Q: What does GGA-PBEsol give for PdSnBi2 [Cmmm]?
A: The elastic Debye temperature is 115.8 K.

Q: What does GGA-PBEsol give for Au2GaSb [No. 166]?
A: The elastic Debye temperature is 152.4 K.

Task: estimate the r²SCAN result for ordered Mg0.5Hg0.5GeTe2 [No. 10].
Answer: elastic Debye temperature 200.7 K

Q: What does GGA-PBEsol give for Ag2CdGeSeSTe2 [No. 8]?
A: The elastic Debye temperature is 175.4 K.

Q: What does GGA-PBEsol give for ordered BaAl0.5Ga1.5O4 [No. 1]?
A: The elastic Debye temperature is 355.1 K.

Q: What does GGA-PBEsol give for Ca2AlF8 [No. 12]?
A: The elastic Debye temperature is 422.8 K.

Task: estimate the GGA-PBEsol result for MnCoPtAl [No. 216].
Answer: elastic Debye temperature 395.6 K

Q: What does GGA-PBEsol give for CaMgLi [No. 107]?
A: The elastic Debye temperature is 330.0 K.

Task: estimate the r²SCAN result for Na3AgAu2F6 [No. 12].
Answer: elastic Debye temperature 180.0 K

Task: estimate the HSE result for RbTlSn2Cl6 [R3].
Answer: elastic Debye temperature 80.62 K

Task: estimate the HISS result for ordered Cd0.75Hg0.25S0.5Se0.5 [No. 160].
Answer: elastic Debye temperature 199.3 K

Task: estimate the GGA-PBEsol result for LiSrAs [No. 187].
Answer: elastic Debye temperature 309.0 K

Q: What does GGA-PBEsol give for Ru2CuAl3 [No. 65]?
A: The elastic Debye temperature is 528.4 K.

Q: What does GGA-PBEsol give for Pb2ZnSnSe4 [No. 10]?
A: The elastic Debye temperature is 200.3 K.

Task: estimate the GGA-PBEsol result for AuInI4 [No. 82].
Answer: elastic Debye temperature 92.48 K

Task: estimate the HSE result for Ba2SrZn [No. 99].
Answer: elastic Debye temperature 140.2 K

Q: What does SevenNet-l3i5 (machine-learned potential) give for ordered Mg0.5Zn3.5SO3 [No. 156]?
A: The elastic Debye temperature is 368.0 K.

Measurements on AgGaS2 (I-42d) find a Debye temperature of 255 K.
Task: estimate the GGA-PBEsol result for AgGaS2 [No. 9] (remark: doubtful: it relaxed to a cell whose proportions differ from the given one's by over 8%).
Answer: elastic Debye temperature 258.3 K

Task: estimate the WC result for LaInS2 [No. 166].
Answer: elastic Debye temperature 241.2 K

Q: What does GGA-PBEsol give for KAg2SbSe3S [No. 8]?
A: The elastic Debye temperature is 147.1 K.

Task: estimate the GGA-PBEsol result for Sc3AlO6 [No. 164].
Answer: elastic Debye temperature 531.7 K

Task: estimate the GGA-PBEsol result for LiAgSc2Se3Te [No. 1].
Answer: elastic Debye temperature 141.2 K

Q: What does GGA-PBEsol give for Pb2Ge3C [No. 8]?
A: The elastic Debye temperature is 233.0 K.

Q: What does GGA-PBEsol give for CaScTeSe [No. 160]?
A: The elastic Debye temperature is 314.1 K.